Computed values

| crystal | symmetry | case | method | remark | result | experimental value |
|---|---|---|---|---|---|---|
| SrGeI4 | P21/m | - | r2SCAN+rVV10 | - | formation energy from the elements -1.10 eV atom⁻¹ | - |
| Yb2OF2 | P-3m1 | - | r²SCAN | - | B0 96 GPa | - |
| Mg2In2Te5 | P-3m1 | - | r2SCAN with independent particles and rev-vdW-DF2's gap | - | high-frequency dielectric constant ε∞ in the independent-particle approximation 10.33; polarization anisotropy of the absorption onset 0.06 eV | - |
| Hg2BOF3 | P21/m | - | HSE06 | - | theoretical bandgap 3.94 eV | - |
| Na4P2O7 | P212121 | - | r²SCAN | - | magnetic moment 0.00 μ_B/atom | - |
| Bi2Sb2Te2S | R-3m | - | rev-vdW-DF2 | - | magnetic moment 0.00 μ_B/atom | - |
| VReSi4 | Cmmm | - | r²SCAN | - | D_calc 7.64 g/cm3; signed distance to the hull of all other phases (positive above) -11 meV/atom; cohesive energy 5.58 eV atom⁻¹; electronic DOS g(EF) 0.10 per eV per atom | - |
| NaSnAsTe | P3m1 | - | r²SCAN | - | D_calc 4.64 g/cm3; cohesive energy 2.71 eV atom⁻¹; electronic DOS g(EF) 0.301 per eV per atom | - |
| CaSnN2 | R-3m | - | r²SCAN | - | m*_DOS,e 0.209 m0; lightest principal electron mass 0.209 m0; electron effective mass in the heaviest direction 0.232 m0; smallest vertical energy difference between the electron band and the next band near the CB edge 2.30 eV; DOS effective mass md* for holes 4.035 m0; lowest hole effective mass in any crystal direction 0.745 m0 | - |
| K2GaAlTe4 | I-42m | - | r2SCAN+rVV10 | - | dn_avg/dP 51.80 10⁻³ per GPa; highest photoelastic stress coefficient 39.54 per TPa; largest longitudinal-mode acousto-optic figure of merit 86.45 10⁻¹⁵ s³/kg; Brillouin figure (n⁷p²/ρv)_max 1683 10⁻⁹ m² s/kg | - |
| NaI | P63/mmc | - | GW (G0W0@r2SCAN) | - | theoretical bandgap 6.15 eV | NaI (Fm-3m): band gap 5.9 eV |
| ZrO2 | P42/nmc | - | r2SCAN, with polar phonons by Feynman's polaron | - | electron large-polaron effective mass 1.419 m0 | - |
| SnTeF6 | Fdd2 | - | r²SCAN | - | D_calc 4.69 g/cm3; cohesive energy 3.63 eV atom⁻¹ | - |
| LiAlI4 | I-4 | - | a fit to the RPA's screening (on r2SCAN's bands) | - | screening parameter μ 1.13 Å⁻¹ | - |
| CsAgBr2 | Cmcm | - | r²SCAN | - | high-frequency relative permittivity 3.39; lowest optic-mode frequency ω_opt,min 26 cm⁻¹; highest Γ-point phonon frequency including LO–TO splitting 152 cm⁻¹; vibrational frequency of silver moving in phase with its own copies 74 cm⁻¹ | - |
| TaVH3 | P4/nmm | element: H | PET-OMat, harmonic, on a structure that the potential relaxed and DFT didn't | - | lowest zone-center optical phonon frequency (MLIP, imaginary shown as negative) 72 cm⁻¹; MLIP highest zone-center phonon frequency without the non-analytical correction 1376 cm⁻¹; phonon ω_min over cell-doubling q (ML potential, < 0 if imaginary) 44 cm⁻¹; most negative phonon frequency (MLIP, 0 if no imaginary modes) 0 cm⁻¹; upper limit of the phonon spectrum predicted by an ML potential 1402 cm⁻¹; mean phonon frequency ⟨ω⟩ (MLIP) 835 cm⁻¹ | - |
| CsSmSe2 | R-3m | - | HSE06 | 4f levels left out | theoretical bandgap 2.53 eV | - |
| GaONCl4 | P1 | - | the Bethe-Salpeter equation (on r2SCAN's bands) | - | S1 exciton binding energy (BSE) 1.340 eV; energy of the first bright exciton relative to the lowest singlet exciton 537 meV; total oscillator strength per unit volume of the lowest-energy bright exciton 0.16 per nm³; first bright exciton's oscillator strength in its most strongly absorbed polarisation 0.5 per nm³; S1–T1 exciton energy gap 340.7 meV | - |
| cubic perovskite CsSnF3 | - | - | r2SCAN+rVV10 with independent particles and HSE06's gap | - | high-frequency dielectric constant ε∞ in the independent-particle approximation 3.56; polarization anisotropy of the absorption onset 0.00 eV; theoretical maximum solar cell efficiency for a film 500 nm thick 18.0 %; absorption coefficient at 589 nm 0.00 per μm | - |
| LiPO2F2 | C2/m | - | r²SCAN | - | magnetic moment 0.00 μ_B/atom | - |
| Li2SrSnS4 | I-42m | - | r²SCAN | - | maximum electromechanical coupling coefficient k_t² 2.3 %; highest longitudinal piezoelectric charge constant 8.2 pC/N; largest e33 over all crystal orientations 0.38 C/m²; maximum longitudinal piezoelectric voltage coefficient 88.0 mV m/N; hydrostatic piezoelectric charge coefficient 0.0 pC/N; maximum shear-mode piezoelectric charge coefficient 25.5 pC/N | - |
| BaSrPt | Pnma | - | r²SCAN | - | theoretical bandgap 0.00 eV | - |
| SrGa2H2 | P-3m1 | - | r2SCAN+rVV10 | - | magnetic moment 0.00 μ_B/atom | - |
| K2PdF4 | C2/m | - | rev-vdW-DF2 | - | formation energy from the elements -2.27 eV atom⁻¹ | - |
| LiBiPt2O4 | P4/nmm | - | r²SCAN | - | atomic volume 13.0 A^3/atom | - |
| SrGaSi | P63/mmc | - | GGA-PBEsol | - | ω_log 5.9 meV; λL (clean limit) 78 nm; ξ_clean 37 nm; superconducting gap anisotropy on the Fermi surface 40 %; product λ⟨ω²⟩ of EPC constant and mean square phonon frequency 164 meV² | - |
| cinnabar-type HgSe | P3221 | - | an optimally tuned hybrid (PBE-based, with a spin-orbit correction) | - | theoretical difference between the minimum direct gap and the fundamental gap with the optimally tuned hybrid functional 0.02 eV | - |
| Heusler ScPt2In | - | - | r²SCAN | - | width of the hyperbolic energy window 0.00 eV; chroma C* 30; lightness L* 75; redness (a*) 18; b* value 24; minimum plasma frequency over polarization directions 6.45 eV | - |
| Li2Hg2Al | R-3m | - | r2SCAN, for the best-conducting or the mean polarisation | - | lowest plasmon resonance energy (max-conductivity or avg. polarization) 9.83 eV | - |
| Zn2SnS3 | Pnma | - | r²SCAN | - | formation energy from the elements -0.79 eV atom⁻¹ | - |
| RuSi3As3 | Cm | - | r²SCAN | - | magnetic moment 0.00 μ_B/atom | - |
| BaTeO3 | R3m | - | HSE06 | - | theoretical smallest direct band-gap energy Eg,dir 2.53 eV | BaTeO3 (P21/m): smallest direct gap 3.8 eV (powder, diffuse reflectance) |